Computed values

According to DFT-PBEsol, InBeN in P21/c has an incompressibility of 82 GPa.
According to DFT-r2SCAN, GaTaO4 in I41/amd has an incompressibility of 258 GPa.
According to DFT-PBEsol, trigonal InGa2YN4 in P3m1, #156 has an incompressibility of 142 GPa.
According to r²SCAN+rVV10, Ru in Fm-3m has an incompressibility of 343 GPa. As measured, Ru (P63/mmc) has a bulk modulus of 321 GPa.
At the MACE-MPA-0 (machine-learned potential) level, cubic ordered Nb0.75Ta0.25N in Pm-3m, #221 shows an incompressibility of 335 GPa.
According to SevenNet-l3i5 (machine-learned potential), Mg2Sn2S3Se in Cm has an incompressibility of 32 GPa.
At the MACE-MPA-0 (machine-learned potential) level, rhombohedral YLuSbBi in R3m, #160 shows an incompressibility of 56 GPa.
At the PET-MAD-S 1.6 (machine-learned potential) level, tetragonal ordered Ta0.5Nb0.5Se4 in P422, #89 shows an incompressibility of 44 GPa.
According to SevenNet-l3i5 (machine-learned potential), rhombohedral Gd2SeO in R-3m, #166 has an incompressibility of 109 GPa.
According to DFT-PBEsol, trigonal Ga3AsSb2 in P3m1, #156 has an incompressibility of 56 GPa.
According to DFT-PBEsol, cubic Ni in Fm-3m, #225 has an incompressibility of 231 GPa. As measured, Ni (Fm-3m) has a bulk modulus of 186 GPa (isothermal).
According to PET-OMat-S (machine-learned potential), tetragonal HfZn2Al in P4/mmm, #123 (keeping the HfZn2Ga lattice) has an incompressibility of 104 GPa.